Computed values

BaSm2CuO5 in P4/mbm / DFT-HSE06 (remark: 4f levels left out) / computed smallest direct gap 3.82 eV
Li2BeO2 in P42/nmc / DFT-r2SCAN / modulus of rigidity 82 GPa / modulus of elasticity 199 GPa
zirconium tin sulfide ZrSnS₃ in Pnma / DFT-r2SCAN / volumetric mass density 4.07 g cm⁻³ / energy above the lowest-energy combination of other phases -18 meV/atom / cohesive energy 4.85 eV atom⁻¹; vs experiment: density = 4.302 g/cm³ (orthorhombic, calculated from X-ray cell)
molybdenum telluride Mo₄Te₃ in C2/m / r2SCAN+rVV10 / volumetric mass density 7.55 g cm⁻³ / energy above the lowest-energy combination of other phases 81 meV/atom / cohesive energy 4.64 eV atom⁻¹ / electronic DOS g(E_F) 0.34 per eV per atom
Sn2OS3 in P63mc / r2SCAN+rVV10 / enthalpy of formation -0.7 eV atom⁻¹
Mo2Si in I4/mcm / PBEsol+DMFT at 600 K with a fixed double counting / share of the density of states projected onto magnetic ions at the poorer gap edge in dynamical mean-field theory (0 if there is no gap or a wide band sets it) 0.00 %
In₂Ge₃Sb₂ in Pc / r2SCAN+rVV10 / atomic volume 29 Å³/atom
Cs35Au36 in Pmm2, (110) surface / DFT-r2SCAN / surface formation energy 0.2 J/m^2
Ta12W12Os5Au3 in Im-3 / DFT-r2SCAN / bulk modulus B 274 GPa
Bi2Mn2O3S2 in I-4m2 / DFT-HSE06 / computed smallest direct gap 2.41 eV
Cr3Si4O12 in P-1 / r2SCAN+U+rVV10 (remark: the magnetic order is undecided) / maximum local magnetic moment 3.08 μB / saturation magnetization 0.10 T / min(E_non-FM) − E_FM -24 meV per magnetic atom
α-Ag₃VO₄ / DD-r2SCANH with spin-orbit coupling / DD-r²SCANH E_g(min. direct) − E_g(fundamental) 0.39 eV
chromium niobium oxide Cr₂Nb₃O₁₀ in P4₂/mnm / r2SCAN+U (remark: the magnetic order is undecided) / maximum local magnetic moment 2.47 μB / saturation magnetization 0.49 T / min(E_non-FM) − E_FM -1 meV per magnetic atom
indium aluminum niobium telluride InAlNbTe₅ in P2₁ / r2SCAN+rVV10 (remark: the magnetic order is undecided) / maximum local magnetic moment 0.68 μB / saturation magnetization 0.04 T / magnitude of the spin polarization at the Fermi level 36 % / min(E_non-FM) − E_FM 0.0 meV per magnetic atom
Ti₂VCN₂ in Immm / DFT-PBEsol / modulus of rigidity 205 GPa / modulus of elasticity 503 GPa
calcium ruthenium oxide Ca₂RuO₅ in C2/c / DFT-r2SCAN (remark: the magnetic order is undecided) / net spin moment 0.2 μB/atom
SrCaAlAsO₆ in Cm / DFT-HSE06 / computed smallest direct gap 3.82 eV / computed E_g (with SOC) 3.82 eV
ZrIr2Pt in P4/mmm / DFT-r2SCAN / energy released on N₂ uptake 1.51 eV per molecule / first-step gravimetric N₂ capacity 1.9 %
TeO₂ in P2₁/c / r2SCAN+D4 / atomic volume 13 Å³/atom; vs experiment: TeO2 (P41212): volume = 14.70 Å³/atom (diffraction)
NbPt₃ intermetallic in Pm-3m / DFT-r2SCAN / atomic volume 16 Å³/atom; vs experiment: NbPt3 (P21/m): volume = 15.35 Å³/atom (diffraction)
barium zinc cobalt oxide Ba₂ZnCoO₄ in Pmma / r2SCAN+U / volumetric mass density 6.21 g cm⁻³
RbCO2N4 in C2/c, (11-3) surface / r2SCAN+rVV10 / surface formation energy 0.2 J/m^2
magnesium manganese iron sulfide MgMnFeS₃ in P4/nmm / r2SCAN+rVV10 / atomic volume 18 Å³/atom
Sr4ZnN3 in P2/m, no spin / DFT-r2SCAN / computed energy band gap 0.0 eV
ScPdBe₂ intermetallic in Fm-3m / DFT-r2SCAN / enthalpy of formation -0.4 eV atom⁻¹
tin iridium oxide SnIr₂O₇ in C222₁ / r2SCAN+rVV10 (remark: the magnetic order is undecided) / maximum local magnetic moment 0.36 μB / saturation magnetization 0.07 T / magnitude of the spin polarization at the Fermi level 15 % / min(E_non-FM) − E_FM -7 meV per magnetic atom
LiMn₂Pd₃ intermetallic in Pmmm / DFT-r2SCAN / volumetric mass density 8.39 g cm⁻³ / energy above the lowest-energy combination of other phases 10 meV/atom / cohesive energy 3.88 eV atom⁻¹ / electronic DOS g(E_F) 0.25 per eV per atom
lanthanum molybdenum oxide La₂MoO₅ in Pnma / DFT-r2SCAN / maximum local magnetic moment 0.87 μB / saturation magnetization 0.00 T / min(E_non-FM) − E_FM -13.1 meV per magnetic atom
ZnGe₂(NH₃)₂(CH₃)₂SeS₃ in P1 / G0W0 from r2SCAN / minimum direct G0W0 band gap (r2SCAN starting point) 5.07 eV / offset of the smallest direct gap above the band gap in G0W0 starting from r2SCAN 0.05 eV
tin nitride Sn₃N₄ in Cmmm / r2SCAN+rVV10 / atomic volume 13 Å³/atom
barium iridium oxide Ba₃IrO₅ in P42₁2 / DFT-r2SCAN / maximum local magnetic moment 1.14 μB / saturation magnetization 0.00 T / min(E_non-FM) − E_FM -1 meV per magnetic atom
Cs₃MgInSn₃ intermetallic in P2₁/m / DFT-r2SCAN / net spin moment 0.0 μB/atom